Computed values

Compound  Space group  Case  Method  Remark  Result  measured
Y3C  R-3m  at 1 GPa  optB88-vdW  -  electronic density of states near the Fermi level (within about 0.2 eV) 1.085 states/eV per atom; average electron speed at the Fermi level 1.912 10⁵ m/s  -
Ag2CdGeSe3Te  Cm, monoclinic  -0.5% uniaxial deformation along [100]  HSE06  -  unit-cell parameter a 8.538 Å; unit-cell edge length b 8.419 Å; unit-cell edge length c 7.501 Å; ρ_calc 5.685 g/cm^3; average distance from each atom to its closest neighbor 2.513 Å; minimum first-shell distance around Ag 2.651 Å  -
NpFe2Si2  I4/mmm, tetragonal  +3% equibiaxial strain in (001)  PBEsol+SOC  doubtful  electronic density of states near the Fermi level (within about 0.2 eV) 1.696 states/eV per atom; maximum spin magnetic moment on a single atom 0.013 μB  -
TaIrCo4  F-43m, cubic  +1.5% equibiaxial strain in (001)  PBEsol+DMFT  -  maximum PM-phase persistent d-shell moment 0.562 μB; largest instantaneous d-shell moment m_inst 1.532 μB; effective mass enhancement 1.758  -
SrAuBi  I41md, tetragonal  -  TM  doubtful: it includes the strain energy of another functional's geometry  energy relative to the P-6m2 phase 37.17 meV atom⁻¹  -
In2SeS  R3m, rhombohedral  -  LDA  -  conduction-band effective mass 0.08 m_0  -
Si5C2Ge3  R3m, rhombohedral  shear strain of +6.75% between the [11-20] and [1-100] directions  r2SCAN  -  electronic density of states near the Fermi level (within about 0.2 eV) 0.128 states/eV per atom; strain energy E_s 13.16 meV atom⁻¹; stress in shear 3.799 GPa  -
Sr2NiAuAl4  Amm2, orthorhombic  -  MACE-MPA-0 (machine-learned potential)  -  ΔH_f -0.45 eV atom⁻¹  -
HfVNb2N2  Amm2, orthorhombic  -  HSE06  -  mean atomic volume 13.1 Å3/atom  -
Au5CoCu4Bi2  Cm  -  r2SCAN  not the ground state  magnetization M 0.16 μB per atom  -
ScAuS2  R-3m, rhombohedral  -  HISS  -  theoretical minimum direct energy gap 2.713 eV  -
SrNbO3  P63mc, hexagonal  at a pressure of 15 GPa  r2SCAN  -  mean atomic volume 12.6 Å3/atom  SrNbO3 (Pnma) at ambient pressure: volume = 13.07 Å³/atom (diffraction)
Ga5Al3Se5S3  P3m1, trigonal  -  LDA  -  conduction-band effective mass 0.52 m_0  -
chalcopyrite zinc germanium diarsenide  -  +0.8% uniaxial deformation along [100]  HSE06  -  unit-cell edge length c 11.18 Å; ρ_calc 5.244 g/cm^3; average distance from each atom to its closest neighbor 2.448 Å; minimum first-shell distance around As 2.440 Å; longest As bond length in the first coordination shell 2.470 Å; average Poisson strain -0.244 %  unstrained ZnGeAs2 (chalcopyrite, I-42d): a = 5.67, c = 11.14 Å, density = 5.32 g/cm³
Ba2Mg6SnSi2  Cm, monoclinic  -  r2SCAN  -  ΔH_f -0.32 eV atom⁻¹  -
In3GaAs2Sb2  Pmm2, orthorhombic  +1.5% equibiaxial strain in (001)  HSE06  -  theoretical E_gap 0.17 eV  -
n-butane (C4H10)  -  -2.4% equibiaxial strain in (001)  r2SCAN+D3(BJ)  doubtful: two programs disagree under rVV10  m_h* (harmonic average over directions) 3.038 m_0  -
NaCu4S4  P-3m1  -  r2SCAN  -  electronic density of states near the Fermi level (within about 0.2 eV) 0.251 states/eV per atom  -
UIrSn2  Immm  -  PBEsol  -  theoretical E_gap 0.00 eV  -
MoCoGe  Pnma, orthorhombic  -  N12  -  ΔH_f -0.37 eV atom⁻¹  -
paramontroseite VO2  Pnma  -1% uniaxial strain along [001]  LDA  -  magnetization M 0.33 μB per atom  -
BaFeNiP2  F222, orthorhombic  -  PBEsol  -  magnetization M 0.00 μB per atom  -
RbScHf2O6  P4/mmm, tetragonal  using the RbAlHf2O6 cell parameters  PBEsol  -  theoretical minimum direct energy gap 1.683 eV  -
GeSi13  Cm, monoclinic  +0.8% uniaxial deformation along [010]  GFN1-xTB (tight binding)  -  conduction-band effective mass 0.34 m_0  -